First-principles data

When Ca2Zr2N3 (space group R-3m, no. 166) is calculated with optB86b-vdW, the mean atomic volume is 15.5 Å3/atom.
When Sc5GaS4 (space group I4/m, no. 87) is calculated with r²SCAN, the phonon-limited resistivity at 300 K along the most conductive direction (r2SCAN, with any spin-orbit correction) is 23.67 μΩ cm.
When MgAs4 (space group P2_1/c, no. 14) (wavelength: 850, thickness: 600, diameter: 5, bias: 1.2, gap: HSE06, bands: hse06) is calculated with HSE06, with r²SCAN's spin-orbit correction, the theoretical bandgap of the photodiode absorber is 0.67 eV.
When Ba2PtTe (space group Fm-3m, no. 225) (temperature: 600, bands: hse06, carriers: electrons, doping: 19) is calculated with r²SCAN's bands fitted to HSE06's (with spin-orbit coupling), the band-gap energy of the bands employed, from HSE06 with spin-orbit coupling (SOC) is 1.42 eV.
When ordered CaIn1.2Al1.8 (space group R-3m, no. 166) (pair: Al In) is calculated with a learned potential, in random cells that it relaxed and DFT didn't, the MLFF-predicted energy of ordering for MLFF-relaxed structures not relaxed in DFT is -9 meV per atom.
When Cr3Co2SiN (space group Fd-3m, no. 227) is calculated with r²SCAN, the ΔHf is -0.36 eV atom⁻¹.
When Sc2Mg12N3 (space group P3m1, no. 156) is calculated with r²SCAN, the theoretical band gap is 0.00 eV.
We ran r²SCAN+rVV10 on Sr3PbTe4 (space group R-3m) and found that its ΔHf is -1.64 eV atom⁻¹.
When MoS2 (molybdenum disulfide) (space group P6_3/mmc, no. 194) is calculated with full matrix elements in PBEsol, on HSE06's bands, the hole mobility calculated with full matrix elements is 670 cm2/V·s.
We ran r²SCAN+rVV10 on TaRuBi (space group F-43m) and found that its net magnetic moment μ is 0.00 μB per atom.
When RuOs3Si4 (space group Im-3m, no. 229) is calculated with r²SCAN, the bulk modulus B is 310 GPa.
When WAl2 (space group P6_422, no. 181) is calculated with r²SCAN, from the optical spectrum, the plasma frequency ωp of the free electrons is 2.76 eV.
When NaSn2As2 (space group R-3m, no. 166) is calculated with vdW-DF3-opt2, the net magnetic moment μ is 0.00 μB per atom.
When LaTe2S (space group Cmcm) is calculated with r²SCAN+rVV10, the ΔHf is -1.32 eV atom⁻¹.
We ran Boltzmann equation in PET-OMat, on a structure that the potential relaxed and DFT didn't on NiCr2O7 (nickel dichromate) (space group P2_1/c, no. 14) (temperature: 300) and found that its MLIP-BTE ⟨κ_lat⟩ at 300 K is 1.14 W/mK, its κph at 300 K along the most thermally conductive direction, from the BTE using a machine learning potential (MLP) is 1.34 W/mK, its lowest directional lattice thermal conductivity at 300 K from the Boltzmann transport equation with a machine-learning interatomic potential is 1.03 W/mK, its lattice thermal conductivity anisotropy ratio κ_max/κ_min at 300 K (BTE, machine-learned potential) is 1.30, its orientation-averaged phonon thermal conductivity at 300 K excluding phonon-isotope scattering (BTE with MLIP force constants) is 1.15 W/mK and its mean frequency-normalised phonon linewidth at 300 K from MLIP-based Boltzmann transport is 5.01 %.
We ran r²SCAN+rVV10 on the (211) surface of bcc SF6 (space group Im-3m) and found that its surface formation energy is 0.04 J/m^2.
We ran r²SCAN on ordered Sn0.5Ge0.5Te (space group Cm, no. 8) (temperature: 300) and found that its lattice thermal conductivity κL in the c direction at 300 K from the phonon BTE with the r2SCAN functional is 1.89 W/mK.
When NaAlTe2 (space group I4/mcm) is calculated with r²SCAN, the mean atomic volume is 29.4 Å3/atom.
We ran optB86b-vdW on Rh3Se4 (space group C2/m, no. 12) and found that its mean atomic volume is 18.4 Å3/atom.
When Ca2IrNbO6 (space group P2_1/c, no. 14) is calculated with r²SCAN, the ΔHf is -2.61 eV atom⁻¹.
When LuInS2 (space group R-3m, no. 166) (temperature: 300, bands: hse06, carriers: electrons, doping: 19) is calculated with phonons at Γ and the response to a field (r²SCAN+rVV10), the total (electronic + ionic) dielectric constant passed to AMSET is 42.2 and the effective polar-optical-phonon (POP) energy is 23 meV.
When SrSb2 (space group P21/m) is calculated with vdW-DF-cx, the ρ_calc is 6.02 g cm⁻³, the energy above the convex hull of competing phases is -23 meV per atom and the total DOS at the Fermi energy is 0.22 per eV per atom.
We ran HSE06 on Dy2Se3 (dysprosium(III) selenide) (space group Pnma, no. 62) (remark: 4f levels left out) and found that its theoretical band gap is 0.99 eV.
In experiments on Pt3Ge2 (Pnma), the volume is 15.83 Å³/atom (diffraction). We ran r²SCAN on Pt3Ge2 (space group Pnma, no. 62) and found that its mean atomic volume is 16.1 Å3/atom.